Simulation summary

At the SCAN level, PdZnP (F-43m, No. 216) shows a ΔE_f of -0.22 eV per atom.

At the B3LYP level, CdAg2GeS4 (I-42m, No. 121) shows a calculated energy gap of 1.94 eV. In experiments on CdAg2GeS4 (Pna21), the band gap is 2.32 eV (UV/vis/NIR diffuse reflectance).

According to DFT-PBEsol, Cd2Mg2SeS3 (Pmm2, No. 25) has an electron effective mass of 0.26 mₑ.

According to hybrid DFT (HSE06), W2N (P63/mmc) (+1.5% biaxial strain in the (10-10) plane) has a lowest zone-centre optic mode frequency (negative when imaginary) of 56.68 1/cm.

At the DFT (r2SCAN) level, CaSrSb (I4/mmm, No. 139) (under an applied pressure of 8 GPa) shows a volumetric strain of -15.27 %.

According to DFT (r2SCAN), Sn5Si2C (P3m1, No. 156) (remark: without LO-TO splitting) has a highest Γ-point phonon frequency of 688 1/cm.

According to hybrid DFT (HSE06), ScAgTe2 (R3m) has a ΔE_f of -0.99 eV per atom.

At the PET-OMAD-S (machine-learned potential) level, InGa5Sb6 (R3) shows a bulk modulus of 47 GPa.

According to DFT (r2SCAN), Ru3Mn3Nb2TaTi3 (Cmm2, No. 35) has a ΔE_f of -0.40 eV per atom.

According to DFT (r2SCAN), PdV2Si2 (Immm, No. 71) (remark: without LO-TO splitting) has a highest Γ-point phonon frequency of 516 1/cm.

At the DFT-PBEsol level, CoPdGe4 (R-3m) shows a mean atomic volume of 16.1 A^3/atom.

According to evGW0@r2SCAN, CaAl2S4 (R-3m) has a calculated lowest direct band-gap energy E_dir of 3.672 eV. As measured, CaAl2S4 (Fddd) has a band gap of 4.63 eV (single crystal, 300 K, optical energy gap).